Computed values

formula; symmetry; system; method; remark; result; experimental value
As2Se5; Fdd2; -; r²SCAN; -; volume per atom 33.3 Å^3/atom; -
SnC2O4; C2/c; (11-1) surface; r2SCAN+rVV10; -; IP 6.22 eV; -
YCBr; C2/m; -; r2SCAN, from the optical spectrum; -; Drude plasma frequency 3.76 eV; -
NdIr2P2; P4/nmm; -; r²SCAN; -; "density 11.82 g/cm^3; E_compound − E_competing phases 24 meV atom⁻¹; N(E_F) 0.31 per eV per atom"; -
Al2GaP3; Cc; -; HSE; -; theoretical min. direct gap 2.63 eV; -
Ca6Al7O16; I-43d; (211) surface; r²SCAN; -; E_surf 1.18 J m-2; -
Sb2O9S2; P41212; -; HSE; -; static ε_r 19.0; -
NiCo3; P63/mmc; -; r²SCAN; -; "rigidity modulus 115 GPa; Young modulus 294 GPa"; -
Ti3Cr5Li4O16; P2; -; r2SCAN+U; the magnetic order is undecided; magnetization M 0.00 μB/atom; -
MgHgTe2; R3m; -; r2SCAN, on the structure from HSEsol, of the electrons alone, at long wavelengths; -; "refractive index from the r2SCAN meta-GGA 2.888; r2SCAN birefringence 0.217"; -
TiMnLiO4; Imma; -; r2SCAN+U; -; "theoretical Kane energy at the minimum direct band gap 0.00 eV; theoretical absorption onset offset E_onset − E_g 0.09 eV; birefringence value (Δn) at λ = 589 nm 0.417; refractive index at a wavelength of 589 nm 2.22"; -
Er3Pr2Se6; C2/m; (131) face; r2SCAN+rVV10; -; E_surf 0.69 J m-2; -
RuAs4; P21/c; -; HSE; -; theoretical band gap 0.98 eV; -
Al5RhPa; P4/mmm; -; r²SCAN; -; volume per atom 18.2 Å^3/atom; -
InNaS2; I-42d; -; HSE; -; theoretical min. direct gap 3.02 eV; -
TaZr2C3; Immm; -; r²SCAN; -; "density 8.97 g/cm^3; E_compound − E_competing phases 10 meV atom⁻¹; E_coh 7.96 eV/atom; N(E_F) 0.22 per eV per atom"; -
MgSrGe; Pnma; (101) face; r²SCAN; -; E_surf 0.70 J m-2; -
Ag6GeO4(SO4); I41/amd; -; r²SCAN; -; bulk elastic modulus 80 GPa; -
Ni2MnTi3As6O24; R3; -; r2SCAN+U; -; volume per atom 13.3 Å^3/atom; -
Al2Hf; Fd-3m; -; r²SCAN; -; "density 7.52 g/cm^3; E_compound − E_competing phases -47 meV atom⁻¹; E_coh 5.02 eV/atom; N(E_F) 0.23 per eV per atom"; Al2Hf (P63/mmc): density 7.532 g/cm³ (X-ray)
SnAlMg; I4/mmm; -; G0W0@r2SCAN; -; "G0W0 electron lifetime at 2 eV 10.8 fs; mean free path for inelastic scattering of 2 eV electrons at the G0W0 level 11.1 nm; mean free path for inelastic scattering of 5 eV electrons at the G0W0 level 2.99 nm; hot-hole lifetime at 2 eV (G0W0) 7.9 fs; G0W0 hole inelastic mean free path at 2 eV 8.3 nm"; -
BaTe3; P-421m; -; r2SCANh; -; "electronic contribution to the dielectric constant 9.24; lowest optical phonon frequency at Γ 42 cm-1; highest Γ-point phonon frequency including LO–TO splitting 176 cm-1"; -
rock-salt SrO; -; -; r2SCAN+rVV10; -; "BTE-calculated LTC along the a axis at 300 K using r2SCAN 15.69 W/m-K; lattice thermal cond. κ_latt ∥ b (T = 300 K, r2SCAN, Boltzmann eq.) 15.69 W/m-K; phonon thermal conductivity along the c axis at 300 K from r2SCAN Boltzmann transport calculations 15.69 W/m-K; thermal-conductivity-weighted median phonon mean free path at 300 K from r2SCAN BTE calculations 153.0 nm; directionally averaged lattice thermal conductivity κ_l at 300 K for a monoisotopic composition (Peierls–Boltzmann equation, r2SCAN) 15.75 W/m-K; Γ_4ph/Γ_total of heat-carrying phonons at 300 K (r2SCAN, BTE) 12.5 %"; thermal conductivity 10 W/(m K) (300 K), thermal conductivity 10 W/(m K) (ceramic, 298 K)
Ga3Co4Ge; R3; -; r2SCAN, from the optical spectrum; -; Drude plasma frequency 2.33 eV; -
SnTi2CaO6; Amm2; -; r2SCANh; -; volume per atom 12.8 Å^3/atom; -
Co2BiO6; P-31m; wavelength: 633, thickness: 10; r²SCAN; -; "smallest principal value of ħω_p 1.71 eV; ratio of the second-largest to the largest principal plasma energy 0.61; reflectance at 633 nm 21 %; localized surface plasmon resonance quality factor −ε_1/ε_2 at 633 nm 0.00; lightness in CIE L*a*b* colour space 56; a* -4"; -
ZrHfO; P21/c; (12-2) face; r²SCAN; -; E_vac − E_F 3.39 eV; -
Zn2BaO3; Immm; -; HSE; -; theoretical band gap 3.13 eV; -
SrY2Se4; Pnma; -; r2SCAN+rVV10, without spin-orbit coupling, over all directions; -; average electron effective mass 0.53 m_e; -
alpha-CaSiO3; C2/c; -; r2SCAN+rVV10; -; static ε_r 8.8; CaSiO3 (wollastonite, P-1): static permittivity 6.17 (293 K)
Pt8Y2B; Amm2; -; r²SCAN; -; E_f -0.86 eV/atom; -
TaHf2Si2; P4/mbm; -; r²SCAN; -; bulk elastic modulus 175 GPa; -